r²SCAN0 run on In2Ga2PSb3 in P3m1, at 2 GPa finished: volume = 28.1 Å³/atom
PBE0 run on FeGaAl in I4mm, at 2 GPa finished: volume = 12.3 Å³/atom
MACE-MPA-0 (machine-learned potential) run on Sr2Ag2PSb in P-6m2, at 2 GPa finished: volume = 25.2 Å³/atom
PBEsol run on RuCo5Al4 in P4/mmm, at 5 GPa finished: volume = 11.1 Å³/atom
PET-OMat-S (machine-learned potential) run on Ag3In2Sn2 in I4mm finished: volume = 23.1 Å³/atom
r²SCAN run on rhombohedral elemental bismuth, +1.5% uniaxial strain along [11-20] finished: volume = 36.8 Å³/atom; vs measured: unstrained Bi (R-3m): volume = 34.99 Å³/atom (4 K, diffraction)
r²SCAN+D3(BJ) run on C8O4Se2 in Pnnm, at 0.5 GPa finished: volume = 14.3 Å³/atom; vs measured: C8O4Se2 (Pnnm) at ambient pressure: volume = 15.39 Å³/atom (diffraction)
PBEsol run on HfPdSi in Pnma finished: volume = 15.8 Å³/atom; vs measured: volume = 16.05 Å³/atom (diffraction)